DFT results

With BKS (force field), we obtain for alpha-quartz SiO2 (P3221) a cell volume per atom of 12.7 Å³/atom. Experiment gives it a volume of 12.62 Å³/atom (diffraction).

With PW91, we obtain for trigonal ordered Si0.5Ge0.5 (P3m1) ([0001] axis strained uniaxially by +0.75%) a cell volume per atom of 22.2 Å³/atom.